DFT results

r2SCAN predicts that HfZn₂Sn [P4/mmm, No. 123] has a density of 9.99 g/cm³, an energy above competing phases of 13 meV/atom, a cohesive energy of 3.36 eV/atom and a states at Fermi level of 0.30 per eV per atom.
r2SCAN, quasi-harmonic to first order predicts that Li₄AgF₅ [R3̄m, No. 166] has a mean linear thermal expansion at 300 K by r2SCAN of 35.0 10⁻⁶/K, a mean Grüneisen parameter at 300 K by r2SCAN of 1.98 and a thermal pressure coefficient at 300 K by r2SCAN of 7.48 MPa/K.
r2SCAN gives a (102) slab of Sr₂CuO₂Se [P4/mmm, No. 123] a surface energy of 0.86 J/m².
r2SCAN+rVV10 predicts that juangodoyite Na₂Cu(CO₃)₂ has a density of 3.08 g/cm³, an energy above competing phases of -22 meV/atom and a cohesive energy of 5.15 eV/atom. As measured, Na2Cu(CO3)2 (P21/c) has a density of 2.984 g/cm³ (juangodoyite, powder, calculated from X-ray cell).
HSE06 gives Hf₂MoO₆ [Pbcn, No. 60] a magnetic moment of 0.22 μB per atom.
r2SCAN predicts that ordered CaTe₀.₂S₀.₈ [I4/mmm, No. 139] has a shear modulus of 38 GPa and a Young's modulus of 91 GPa.
r2SCAN gives CaAsP2 [P-1] a shear modulus of 31 GPa and a Young's modulus of 77 GPa.
r2SCAN predicts that a (110) slab of KWSbO₆ [Ima2, No. 46] (remark: may be polar) has a surface energy of 1.08 J/m².
r2SCAN predicts that YAl₃N₄ [Pmn2₁, No. 31] has a volume of 12.0 Å³ per atom.
r2SCAN gives Bi₅Ru₂O₁₂ [C2/m, No. 12] a bulk modulus of 118 GPa.
PBEsol gives VNiAs [Pnma, No. 62] a shear modulus of 73 GPa and a Young's modulus of 194 GPa.
HSE06 gives MgAs₂ [I4₁22, No. 98] a calculated least direct gap of 1.49 eV and a calculated band gap with spin-orbit coupling of 1.47 eV.
an optimally tuned hybrid (PBE-based, with a spin-orbit correction) gives cesium magnesium triiodide [P6₃/mmc, No. 194] a calculated excess of the least direct gap over the band gap, by the optimally tuned hybrid of 0.03 eV.
r2SCAN gives the (100) surface of LaRhPdGe2 [P4/nmm] a work function of 3.96 eV.
r2SCAN+rVV10 gives BaCdS2 [Pnma] (no spin) a formation energy of -1.63 eV per atom.
G0W0@r2SCAN gives La₂MoO₆ [I4̄2m, No. 121] a calculated excess of the least direct gap over the band gap by G0W0, before the exciton of 0.24 eV.
HSE06 predicts that trigonal Na₄Ti₅O₁₂ has a calculated band gap of 4.21 eV.
AFQMC on cohesion (against r2SCAN+rVV10) gives As₂TeSe₂ [C2/m, No. 12] a correction by AFQMC to the cohesive energy of -0.10 eV per atom.
r2SCAN+U gives Ba₂Cu₂VF₁₂ [P1̄, No. 2] a density of 4.94 g/cm³ and an energy above competing phases of 7 meV/atom.
r2SCAN predicts that Tm₃Zr [P2₁/m, No. 11] (remark: 4f moments left out; the magnetic order is undecided) has a largest atomic moment of 0.29 μB, a magnetisation of 0.00 T, a size of the spin polarisation at Fermi level of 0.00 % and a lead of parallel spins over the best other order of -4 meV per magnetic atom.
HSE06 gives K2ZnSiTe4 [I-42m] a calculated least direct gap of 1.84 eV.
r2SCAN predicts that disodium ditungstate [Cmc2₁, No. 36] has a volume of 12.5 Å³ per atom. When Na2W2O7 (Cmce) is measured, the volume is 14.36 Å³/atom (diffraction).
r2SCAN gives La₃V₂N₆ [I4/mmm, No. 139] a volume of 13.8 Å³ per atom. Experimentally, it has a volume of 14.01 Å³/atom (diffraction).
r2SCAN predicts that chalcopyrite-type LiPN₂ has a density of 2.95 g/cm³, an energy above competing phases of -212 meV/atom and a cohesive energy of 4.60 eV/atom.
r2SCAN gives Y₂MoO₆ [P2₁2₁2₁, No. 19] a shear modulus of 51 GPa and a Young's modulus of 136 GPa.
r2SCAN gives CeMnNi₄ [F4̄3m, No. 216] a volume of 13.8 Å³ per atom.
r2SCAN gives Ni6Pt5 [P1] a shear modulus of 87 GPa and a Young's modulus of 230 GPa.
r2SCAN predicts that Ti₄SiC₂ [Cmcm, No. 63] has a logarithmic mean energy of the phonons that couple in r2SCAN of 34.4 meV and a product of λ and the phonons' mean square energy in r2SCAN of 584 meV².
r2SCAN predicts that Fe5B2 [Cmmm] has a formation energy of -0.19 eV per atom.
r2SCAN linear response predicts that L12 MnPt₃ (transition: Curie) has a mean-field Curie temperature by linear response of 461 K, a Curie-Weiss temperature by linear response of 461 K and a magnon bandwidth by linear response of 136 meV.
AFQMC on the volume (against r2SCAN) gives ZrSnO₄ [P2/c, No. 13] a correction by AFQMC to the volume of -1.8 %.
r2SCAN+U gives MnBO₃ [C2/c, No. 15] a magnetic moment of 0.80 μB per atom.